Computed values

When Hf2TaNbC2N2 in R3m (1 + 1 superlattice) is calculated with DFT (PBE), the mean atomic volume is 11.5 Å3/atom.
When CdZnAsI in R3m is calculated with DFT (PBEsol), the mean atomic volume is 30.3 Å3/atom.
When Bi2FeRuO6 in R3 (2 + 2 superlattice) is calculated with MACE-MPA-0 (machine-learned potential), the mean atomic volume is 13.1 Å3/atom.
When Be2YNbSiGe in P3m1 (1 + 1 superlattice) is calculated with PET-OMAD-S (machine-learned potential), the mean atomic volume is 14.9 Å3/atom.
When ZrTi in P-6m2 (3 + 3 superlattice) is calculated with DFT (PBEsol), the mean atomic volume is 19.5 Å3/atom.
When ScGaIn2O6 in P-6m2 (1 + 1 superlattice) is calculated with SevenNet-l3i5+D3(BJ) (machine-learned potential), the mean atomic volume is 12.4 Å3/atom.
We ran DFT (PBE) on BaNi2As2 in C2/m and found that its mean atomic volume is 20.3 Å3/atom.
When Sn4TeSSe2 in P4/mmm (1 + 1 superlattice) is calculated with DFT (PBE) (remark: doubtful: differences from other cells or methods may come from unequal k-meshes, smearings or other settings), the mean atomic volume is 28.2 Å3/atom.
When Pt3PdSi2Ge2 in P1 (2 + 2 superlattice) is calculated with DFT (PBEsol), the mean atomic volume is 15.5 Å3/atom.
We ran DFT (PBEsol) on Ga2SbAs in P-4m2 (2 + 2 superlattice) and found that its mean atomic volume is 25.6 Å3/atom.
We ran optB88-vdW on Zn2SeS in Pmn21 and found that its mean atomic volume is 22.3 Å3/atom.
When SnMgSi2N4 in Cm is calculated with r2SCAN meta-GGA, the mean atomic volume is 12.0 Å3/atom.
When Ga4N2AsP in P21 (2 + 2 superlattice) is calculated with PET-OMAD-S (machine-learned potential), the mean atomic volume is 15.7 Å3/atom.
When CuAgAl2Se4 in I-4 (1 + 1 superlattice) is calculated with PET-MAD-S 1.6 (machine-learned potential), the mean atomic volume is 23.1 Å3/atom.
When NbMoSe4 in P-6m2 is calculated with PBE+D3(BJ), the mean atomic volume is 20.4 Å3/atom.
When MoGeSi in Cmcm is calculated with PET-OMat-S (machine-learned potential), the mean atomic volume is 14.4 Å3/atom.
When 2H-tungsten diselenide is calculated with MACE-MPA-0+D3(BJ) (machine-learned potential), the mean atomic volume is 20.6 Å3/atom. Experiment gives it a volume of 20.15 Å³/atom (diffraction).
We ran DFT-LDA on NbCrAlC in P63mc and found that its mean atomic volume is 12.4 Å3/atom.
When Ti2MoWCN in Pmm2 (2 + 2 superlattice) is calculated with DFT (PBE), the mean atomic volume is 12.7 Å3/atom.
When MoWO6 in Pmm2 (3 + 3 superlattice) is calculated with SevenNet-0 (machine-learned potential), the mean atomic volume is 14.5 Å3/atom.
We ran PET-MAD-S 1.6 (machine-learned potential) on Cs2SnGeBr6 in P4/mmm (1 + 1 superlattice) and found that its mean atomic volume is 36.9 Å3/atom.
We ran DFT (PBEsol) on Co6NiPd in Pmm2 (1 + 1 superlattice) and found that its mean atomic volume is 11.0 Å3/atom.
When PdPtAu2 in P-6m2 (4 + 4 superlattice) is calculated with EAM (force field), the mean atomic volume is 16.0 Å3/atom.
When AlGaSb2 in P3m1 is calculated with MACE-MPA-0 (machine-learned potential), the mean atomic volume is 29.9 Å3/atom.
When HgGeN2 in P3m1 is calculated with MACE-MPA-0 (machine-learned potential), the mean atomic volume is 14.3 Å3/atom.
We ran PBE+D3(BJ) on CaCdCl4 in C2/m and found that its mean atomic volume is 26.0 Å3/atom.
When fcc palladium is calculated with RPBE, the mean atomic volume is 15.7 Å3/atom. In the lab, Pd (Fm-3m) shows a volume of 14.71 Å³/atom (diffraction).
We ran DFT (PBE) on InGa2N3 in Imm2 and found that its mean atomic volume is 13.1 Å3/atom.
We ran DFT (PBEsol) on HfPdCdZn in Pmmm and found that its mean atomic volume is 17.2 Å3/atom.
When La2AlGaO6 in P4/mmm (1 + 1 superlattice) is calculated with DFT (PBEsol), the mean atomic volume is 11.2 Å3/atom.
When NiAs-type nickel bismuthide in P63/mmc is calculated with MACE-MPA-0 (machine-learned potential), the mean atomic volume is 19.9 Å3/atom.
When V2TaNbO8 in P-4m2 (2 + 2 superlattice) is calculated with DFT (PBEsol), the mean atomic volume is 12.0 Å3/atom.